Within r2SCAN, Mo₂Ta (P3̄m1, No. 164) is found to have a lowest optical phonon at the zone centre (negative if imaginary) of 166.2 cm⁻¹, a resistivity from phonons at 300 K (in the basal plane) of 4.968 μΩ cm, a resistivity from phonons at 300 K (along c) of 4.534 μΩ cm, an electron-phonon coupling constant λ of 0.245 and an electrons' mean free path at 300 K of 17.90 nm.
Within PBEsol, MoHfSi (P3m1, No. 156) is found to have an elastic constant C13 of 136.2 GPa, an elastic constant C33 of 246.3 GPa, an elastic constant C44 of 81.04 GPa, a Drude plasma energy (mean over directions) of 4.281 eV, a Drude plasma energy (in the basal plane) of 4.582 eV and a Drude plasma energy (along c) of 3.605 eV.
Within r2SCAN, Mo₃Ta (P4/mmm, No. 123) is found to have a phonon-limited resistivity at 300 K of 4.6 μΩ cm.
Within revPBE, AlAuSc (P6₃mc, No. 186) is found to have a formation energy of -0.74 eV per atom.
Within PBEsol, TiSi₂C₃ (I4̄m2, No. 119) (ε_biax = +2% in the (001) plane) is found to have a calculated smallest direct gap of 0.768 eV.
LiNCO (R3m) was studied in r2SCAN (remark: doubtful), where its hole mass (harmonic mean over directions) equals 1.998 m_e.
Within PBEsol, MoP (P6̄m2, No. 187) (-1% axial strain in the [112̄0] direction) (remark: without LO-TO splitting) is found to have a highest zone-center phonon of 415 cm⁻¹. As measured, unstrained MoP (P-6m2) has a highest zone-centre phonon of 409 cm⁻¹ (single crystal, Raman at room temperature).
MgGeAs2 (P3m1) was studied in AM05, where its formation energy equals -0.10 eV per atom.